Benchmark for Zr11Sb18 (I-42d)

Volume. Calculations give 24.25 Å³/atom with r²SCAN. In the lab it is 23.73 Å³/atom (293 K, diffraction).